[PET-OMat-S (machine-learned potential)] HgZn4S4Se in Cm, neutral V_S center (site 2 of 4), 30-atom cell, from the pure elements: defect formation energy = 0.9 eV
[HSE06 hybrid DFT] yttrium scandium telluride YScTe3 in P2_1/m, (010) facet, 4.2 Å film: theoretical VBM–CBM gap = 2.1 eV
[rMS-RPBEl] CaLa3Pt2 in Pmc21, neutral La vacancy (site 1 of 3), 24-atom cell, from the pure elements (remark: doubtful: it includes the strain energy of another functional's geometry): defect formation energy = 1.6 eV
[DD-r2SCANH] orthorhombic perovskite strontium tin oxide in Pnma: theoretical width of the largest electronic gap close to E_F = 4.729 eV, theoretical electronic gap between occupied and empty levels = 4.729 eV [experimental value: band gap = 4.16 eV]
[HSE06 hybrid DFT] In3NAsSb in Cm, neutral V_In center (site 2 of 3), 36-atom cell, from the pure elements (remark: doubtful: it includes the strain energy of another functional's geometry): defect formation energy = 2.2 eV
[HSEsol] Fe-Pd-Ni compound FePdNi4 in C2/m, (100) facet, 15.1 Å film: electronic density of states near the Fermi level (within about 0.2 eV) = 0.266 states/eV per atom, spin polarisation near the Fermi level = -25.89 %, maximum site-projected spin moment = 3.470 Bohr magnetons
[r2SCAN+D3(BJ)] VSb3Se8 in R-3m, 2D slab, 1 layer: mean NN distance = 2.622 Å, out-of-plane distance between the outermost atoms = 3.337 Å, cell length a = 7.583 Å
[mBEEF] Ta-Nb-Mn compound Ta2Nb2Mn in I4/mmm, Sc_Ta center, 1 in 10: electronic density of states near the Fermi level (within about 0.4 eV) = 0.920 states/eV per atom
[HSE06 hybrid DFT] Ta2Pt4Ni3, (001) film, about 8 Å thick (on the ordered crystal's own axes): workfunction = 4.8 eV
[BEEF-vdW] zirconium niobium telluride ZrNbTe4 in P-3m1, Ta_Nb center, 1 in 4: electronic density of states near the Fermi level (within about 0.4 eV) = 0.520 states/eV per atom
[MACE-MPA-0 (machine-learned potential)] Nb-Ni-Pt compound Nb8NiPt3 in C2/m: ΔH_f = -0.3 eV atom⁻¹
[r2SCAN meta-GGA] yttrium platinum telluride Y2PtTe in R3m, (11-20) facet, 10.3 Å film: electronic density of states near the Fermi level (within about 0.2 eV) = 0.357 states/eV per atom
[r2SCAN meta-GGA] strontium copper silicide Sr2CuSi in R3m, Na_Sr center (site 2 of 2), 1 in 26: electronic density of states near the Fermi level (within about 0.4 eV) = 0.588 states/eV per atom
[DFT (PBEsol)] Sn5Ge2Si5 in P3m1, neutral Ge_Sn center (site 4 of 5), 36-atom cell, from the pure elements: defect formation energy = -0.1 eV
[HSE06 hybrid DFT] W-Fe-Pd compound WFePd6 in P4/mmm, neutral Pd_Fe center, 32-atom cell, from the pure elements (remark: doubtful: it includes the strain energy of another functional's geometry): defect formation energy = -0.9 eV
[MS-PBEl] V3SeS3 in Cm (remark: doubtful: it includes the strain energy of another functional's geometry): ΔH_f = -1.0 eV atom⁻¹
[vdW-DF-cx] lithium zirconium oxide in Cmmm, (010) facet, 19.0 Å film: E_vac − E_VBM = 5.9 eV
[r2SCAN meta-GGA] Ba2AuTe2F2 in P-4m2, neutral Ba vacancy, 28-atom cell: average nearest-neighbor outward relaxation at the defect site = 0.370 Å, maximum host-atom displacement = 0.381 Å
[EAM (force field)] Ti-Au compound TiAu4 in I4/m, (100) facet, 6.5 Å film: surface energy per unit area = 1.2 J m-2
[r2SCAN meta-GGA] tantalum cobalt germanide TaCoGe in P-43m: cell length a = 5.770 Å, mass density = 10.81 g cm⁻³, mean NN distance = 2.472 Å, average distance between Co and its 8 nearest neighbours = 2.499 Å
[HSE06 hybrid DFT] Mg2ZrTiO6 in P21/c: mass density = 4.460 g cm⁻³, mean NN distance = 1.983 Å, cell length a = 5.171 Å, unit-cell edge length b = 5.365 Å, lattice parameter c = 9.188 Å, ∠(a, c) of the conventional cell = 124.0 °
[HSEsol+SOC] Ir-Rh-Sn compound IrRhSn in Pnma (remark: doubtful: it includes the strain energy of another functional's geometry): excess enthalpy over a mechanical mixture of Pnma Rh2Sn and Pnma Ir2Sn = 0.371 meV/atom
[DFT (PBEsol)] MgCd2HgTe4 in Pm, Cl substituting for Te (next to 1 Cd, 2 Hg and 1 Mg), 1 in 16 (remark: doubtful): substitutional energy = -0.4 eV
[PET-MAD-S 1.6 (machine-learned potential)] Zr-Ti-Zn-Ga compound ZrTiZnGa in I-4m2 (remark: without LO-TO splitting): highest Γ-point phonon frequency = 266 1/cm
[r2SCAN meta-GGA] Sc-Pt-Al compound ScPtAl in Pnma, (001) facet, 7.5 Å film: mean NN distance = 2.553 Å, slab thickness between the outermost nuclei = 6.127 Å, minimum atomic pair distance r_min = 2.499 Å
[HSE06 hybrid DFT] ThOSe in P4/nmm: theoretical VBM–CBM gap = 1.5 eV [experimental value: band gap = 1.65 eV (single crystal, single-crystal optical absorption)]
[DFT (PBEsol)] Co-Ni compound Co3Ni2 in R-3m: B_0 = 237 GPa
[HSE06 hybrid DFT] Ba2MgSeO6 in Fm-3m, (110) facet, 11.2 Å film: surface energy per unit area = 1.1 J m-2
[HSE06 hybrid DFT] AgCdGaTe2Se in Cc: ΔH_f = -0.5 eV atom⁻¹
[ωB97X] K2WO3S in P-1: theoretical width of the largest electronic gap close to E_F = 9.760 eV, theoretical electronic gap between occupied and empty levels = 9.760 eV
[DFT (PBEsol)] Rh-Pt-Cu compound RhPt2Cu8 in C2/m, (100) facet, 12.7 Å film: electronic density of states near the Fermi level (within about 0.2 eV) = 0.543 states/eV per atom
[DFT (PBEsol)] yttrium silver sulfide YAgS2 in C2/m, (100) facet, 13.0 Å film: E_vac − E_VBM = 5.1 eV